ScIrCoGe (F-43m), at 5 GPa
functional: r²SCAN
density of states within about 0.2 eV of the Fermi level: 0.284 states/eV per atom
mean Fermi velocity: 5.289 10⁵ m/s
spin polarisation near the Fermi level: 83.29 %
largest spin moment on one atom: 1.269 μB

InDySe2 (R-3m, #166)
functional: GGA-PBEsol
mean Fermi velocity: 0.651 10⁵ m/s
spin polarisation near the Fermi level: -89.99 %
largest spin moment on one atom: 4.733 μB

PdO2F (C2221, #20), on the lattice of NiO2F
functional: GGA-PBEsol
mean distance to the nearest neighbour: 1.637 Å
mean distance from the Pd site to its 4 nearest neighbours: 1.951 Å

C5H5N3O (P-1), at 8 GPa
functional: r2SCAN+D3(BJ)
lowest optical phonon at the zone centre (negative if imaginary): 69.16 cm⁻¹

Pb3Mn3Se5Te (P3m1, #156)
functional: SevenNet-l3i5 (machine-learned potential)
shear modulus (Hill average): 20.17 GPa
Young's modulus (Hill average): 53.45 GPa
elastic constant C11: 69.65 GPa
elastic constant C12: 39.29 GPa
elastic constant C13: 38.77 GPa
elastic constant C33: 87.21 GPa

MoVGe3As (Cm, #8)
functional: GGA-PBEsol
volume: 14.7 Å³/atom

YGaCu2O2Se2 (P4mm)
functional: WC
density of states within about 0.2 eV of the Fermi level: 0.284 states/eV per atom

Sn4Pd (Ccce, #68), +1% uniaxial strain along [100]
functional: GGA-PBEsol
volume: 23.7 Å³/atom
experimental value: unstrained Sn4Pd (Ccce): volume 23.55 Å³/atom (diffraction)